Calculated properties

VMnPd6 [P4/mmm]
functional: OFR2
near-Fermi-level density of states (DOS, window half-width ≈ 0.2 eV): 0.680 states/eV per atom
spin polarisation near the Fermi level: 22.98 %
maximum spin magnetic moment on a single atom: 4.000 μ_B

TiAlB4 [P6/mmm]
functional: PBEsol+DMFT
maximum long-time d-shell magnetic moment in the paramagnetic phase: 0.045 μ_B
highest instantaneous on-site magnetic moment of the d electrons: 1.556 μ_B
m*/m_band: 1.064

Al6Rh2PtCo2Ru [Pmm2]
functional: r²SCAN
enthalpy of formation: -0.88 eV per atom

PdHf3 [Pm-3n]
functional: SCAN+rVV10
enthalpy of formation: -0.36 eV per atom

Pt2FeTi [I4/mmm]
functional: GGA-PBEsol
compression modulus: 233 GPa

Ga2InBP4 [P-42m]
functional: PET-OMat-S (machine-learned potential)
enthalpy of formation: -0.19 eV per atom

Pd5ScSb [P4/mmm]
functional: HSE
near-Fermi-level density of states (DOS, window half-width ≈ 0.2 eV): 0.169 states/eV per atom

Na2CdPb [Cmcm]
functional: GGA-PBEsol
volume: 28.1 Å³ per atom
experimental value: Na2CdPb (F-43m): volume = 25.22 Å³/atom (diffraction)